Calculated properties

BaHf2SnSe2S4 [Pmn21] / HSE / calculated E_g: 1.4 eV
Sr8CuSn7O24 [P-1] / r²SCANh / calculated E_g: 0.8 eV
Ca5Zn7Mo6O30 [P1] / HSE / calculated E_g: 3.0 eV
RhSn12Ge2AsO32 [Fmmm] / HSE / calculated E_g: 1.8 eV
Na11AgBiNb3O16 [Cm] / r²SCANh / calculated E_g: 2.6 eV
Lu2O2(O2) [C2/m] / DD-r²SCANH with spin-orbit coupling / calculated E_g: 7.0 eV
BiBO3 [Cc] / HSE06 with spin-orbit coupling / calculated E_g: 3.9 eV
Mn2ThU7N16 [P4/mmm] / HSE / calculated E_g: 0.0 eV
SrTa4O11 [P6322] / HSE / calculated E_g: 5.1 eV
LiAg2SbS4 [Pmn21] / DD-RSH-CAM with spin-orbit coupling / calculated E_g: 2.3 eV
TiAg2Al2 [Cmmm] / r²SCAN / calculated E_g: 0.0 eV
InAl4N5 [Cmc21] / DD-RSH-CAM with spin-orbit coupling / calculated E_g: 4.8 eV; vs lab value: Al0.8In0.2N (alloy, P63mc): band gap 4.24 eV (film, along c, 300 K, spectroscopic ellipsometry)
FeNiP6 [Pn-3] / r²SCAN / calculated E_g: 0.0 eV
LiTl5Ag4S10 [I-4] / HSE / calculated E_g: 0.7 eV
Hf3Te2 [I4/mmm] / r²SCAN / calculated E_g: 0.0 eV
TiRu4Ga3 [I4/mmm] / r²SCAN / calculated E_g: 0.0 eV
Fe4(SeO3)3(SeO4)3 [P-1] / r²SCAN+U / calculated E_g: 2.2 eV
SnGe9 [P21] / QSGW / calculated E_g: 0.5 eV; vs lab value: Ge0.9Sn0.1 (alloy, Fd-3m): smallest direct gap 0.53 eV (film, 59 nm, 82 K, photovoltage spectroscopy)
LiCuZnSiS4 [I-4] / r²SCAN / calculated E_g: 2.6 eV
CaTi4SiN3 [Cmcm] / r²SCAN / calculated E_g: 0.0 eV
zircon-type holmium orthovanadate / r²SCAN+rVV10 (remark: 4f levels left out) / calculated E_g: 3.3 eV; vs lab value: band gap 3.79 eV (optical absorption)
Ti4SiC2 [Cmcm] / r²SCAN / calculated E_g: 0.0 eV
Cs3Bi (cesium bismuthide) [Pm-3m] / HSE / calculated E_g: 0.0 eV; vs lab value: Cs3Bi (phase not stated): band gap 0.5 eV
InGaTe2 [R3m] / r²SCAN+rVV10 / calculated E_g: 1.4 eV
KLa3S2F6 [P4mm] / HSE / calculated E_g: 2.3 eV
BaSr3In2O6Cl2 [P21] / HSE / calculated E_g: 3.7 eV
BeB2O4 [Pc] / HSE / calculated E_g: 9.9 eV
InMo3Re3Te6Se2 [R3] / r²SCAN+rVV10 / calculated E_g: 0.8 eV
ZnSc4Ga2SnS12 [P21] / r²SCAN / calculated E_g: 2.1 eV
MgAgAs-type ScAuSn / r²SCANh / calculated E_g: 0.5 eV
Hf2Ag2N [R-3m] / r²SCAN / calculated E_g: 0.0 eV
CoAlO3 [Pna21] / HSE / calculated E_g: 3.9 eV